When ZnHfO3 (R3c) is calculated with GGA-PBEsol, the ΔH_f is -2.71 eV per atom.
We ran GGA-PBEsol on Bi2O2Se (I4/mmm) (remark: without LO-TO splitting) and found that its ω_max(Γ) is 434 cm⁻¹.
We ran PET-OMat-S (machine-learned potential) on ZrSnH2 (Pmm2) (remark: doubtful: it relaxed to a cell whose proportions differ from the given one's by over 8%; without LO-TO splitting) and found that its ω_max(Γ) is 1546 cm⁻¹.
We ran GGA-PBEsol on Pt5Al3 (Pbam) (-2.4% biaxial strain in the (001) plane) and found that its length of lattice vector a is 5.280 Å, its b lattice parameter is 10.50 Å, its c-axis lattice parameter is 4.068 Å, its ρ_calc is 15.55 g/cm³, its nearest-neighbor distance averaged over all atoms is 2.538 Å and its shortest center-to-vertex distance in the Pt coordination polyhedron is 2.473 Å. Experimentally, Pt5Al3 (Ge3Rh5 type, Pbam) has a = 5.417, b = 10.704, c = 3.956 Å (powder XRD with LaB6 standard, on the paper's own axes). Experimentally, unstrained Pt5Al3 (Pbam) has a density of 15.342 g/cm³ (X-ray).
We ran GGA-PBEsol on AgIn (P-6m2) (uniaxial [11-20] strain of -1%) and found that its cell volume per atom is 19.9 Å³ per atom.
When Mo4FeNiB4 (C2/m) is calculated with revPBE, the theoretical band gap E_g is 0.00 eV.
We ran GW (G0W0 from PBE) on LaYO3 (P3m1) (biaxially strained by +4.5% in the (10-10) plane) and found that its theoretical smallest valence-to-conduction band gap at the same k-point is 5.679 eV.
We ran GGA-PBE on KTe2O6 (Fd-3m) (remark: without LO-TO splitting) and found that its ω_max(Γ) is 549 cm⁻¹.
When Mn2SnS4 (Cmmm) (+2.4% biaxial strain in the (001) plane, other dimensions held) is calculated with GGA-PBEsol, the largest local magnetic moment (spin contribution) is 4.139 μB, the strain energy per atom is 7.586 meV per atom and the direction-averaged in-plane stress σ_ip (positive for tension) is 2.754 GPa.
We ran PET-OMAD-S (machine-learned potential) on IrPtSi2 (Pmn21) and found that its cell volume per atom is 14.4 Å³ per atom.
When Be3InPSb2 (P-6m2) is calculated with MACE-MPA-0 (machine-learned potential), the ΔH_f is 0.08 eV per atom.
We ran r²SCAN on HfTaSi2 (R-3m) and found that its length of lattice vector a is 3.687 Å, its c-axis lattice parameter is 18.23 Å, its ρ_calc is 9.644 g/cm³ and its nearest-neighbor distance averaged over all atoms is 2.597 Å.
When LuGaO3 (P63/mmc) (+1% biaxial strain in the (0001) plane) is calculated with TPSS (remark: doubtful), the cell volume per atom is 12.1 Å³ per atom.
When Ge3C2Si (P63/mmc) is calculated with GGA-PBEsol (remark: without LO-TO splitting), the ω_max(Γ) is 377 cm⁻¹.
When Sr2TiRuO6 (P4/mmm) (+1.5% uniaxial strain along [100]) is calculated with SevenNet-l3i5 (machine-learned potential), the strain energy per atom is 1.682 meV per atom and the axial stress under uniaxial loading (tensile positive) is 2.902 GPa.
We ran GGA-PBEsol on YSc5N6 (P-3m1) (-2.4% biaxial strain in the (0001) plane) and found that its out-of-plane strain normal to (0001) is 1.135 %.
We ran rev-vdW-DF2 on GeBi2Se2Te2 (Imm2) and found that its cell volume per atom is 32.4 Å³ per atom.
We ran GGA-PBEsol on elpasolite Rb2KScF6 (Fm-3m) and found that its theoretical smallest valence-to-conduction band gap at the same k-point is 6.515 eV.
When ordered Ge0.375Si0.625 (Pmm2) (biaxially strained by +2% in the (001) plane) is calculated with GFN1-xTB (tight binding) (remark: without LO-TO splitting), the ω_max(Γ) is 423 cm⁻¹.
We ran rSCAN on InGaNSb (Pmm2) (remark: doubtful: it includes the strain energy of another functional's geometry) and found that its ΔH_f is 0.04 eV per atom.
We ran GGA-PBE on marcasite-type RuSb2 (Pnnm) (remark: doubtful: the gap is so narrow that the bands may be crossed or inverted) and found that its theoretical smallest valence-to-conduction band gap at the same k-point is 0.496 eV. Experimentally, it has a smallest direct gap of 0.79 eV (orthorhombic marcasite-type, single crystal, along c, infrared reflectivity).
We ran GGA-PBE on CdMnTe2 (R3m) (remark: not the ground state) and found that its cell volume per atom is 34.1 Å³ per atom.
We ran GGA-PBEsol on B2 CoAl (Pm-3m) (biaxially strained by -0.5% in the (110) plane) and found that its density of states N(E) averaged over approximately E_F ± 0.2 eV is 0.443 states/eV per atom and its average Fermi velocity is 3.111 10⁵ m/s.
When Sc2In2Al3N7 (Cm) is calculated with PW91, the theoretical band gap E_g is 2.28 eV.
When spinel ZnSc2O4 is calculated with r²SCAN, the hole eff. mass (directional harmonic avg.) is 1.004 m0, the shear modulus (VRH average) is 80.06 GPa, the E_VRH is 206.7 GPa, the elastic stiffness c11 is 247.1 GPa and the elastic stiffness c12 is 123.6 GPa.
When FeCoMnNi (Pmmm) (uniaxial [100] strain of -2%) is calculated with revTPSS, the net spin moment is 1.14 μ_B/atom. When unstrained FeCoMnNi (fcc, Fm-3m) is measured, the saturation moment per atom is 0.19 μB (as-cast, not at 0 K).
We ran GGA-PBE on sinoite (Si2N2O) (+1% equibiaxial strain in (001), other strain components zero) and found that its hole eff. mass (directional harmonic avg.) is 2.081 m0, its strain energy per atom is 2.688 meV per atom and its direction-averaged in-plane stress σ_ip (positive for tension) is 3.654 GPa.
When LaBiS2Cl2 (R3m) (pressurized to 6 GPa) is calculated with GGA-PBE, the cell volume per atom is 24.8 Å³ per atom.
We ran GGA-PBEsol on Ru (Fm-3m) and found that its K_0 is 339 GPa. In experiments on Ru (P63/mmc), the bulk modulus is 320.8 GPa (298 K, isothermal).
When Fe9PtNi2 (P4/mmm) is calculated with GGA-PBEsol, the length of lattice vector a is 3.908 Å, the c-axis lattice parameter is 9.083 Å, the ρ_calc is 9.759 g/cm³, the nearest-neighbor distance averaged over all atoms is 2.445 Å, the shortest center-to-vertex distance in the Fe coordination polyhedron is 2.409 Å and the distance from iron to the furthest atom in its first coordination sphere is 3.083 Å.
When hcp Au (P63/mmc) is calculated with GGA-PBE, the average Fermi velocity is 12.45 10⁵ m/s, the shear modulus (VRH average) is 23.05 GPa, the E_VRH is 65.49 GPa, the elastic stiffness c11 is 175.0 GPa, the elastic stiffness c12 is 132.3 GPa and the elastic stiffness c13 is 110.9 GPa. Experimentally, Au (Fm-3m) has a shear modulus of 28.5 GPa (polycrystal, hard-drawn). Experimentally, Au (fcc, Fm-3m) has a Young's modulus of 80 GPa (298 K).
When Zr7P4O8 (P-1) (uniaxially strained by +1.5% along [010], zero transverse strain) is calculated with GGA-PBEsol, the theoretical smallest valence-to-conduction band gap at the same k-point is 0.780 eV.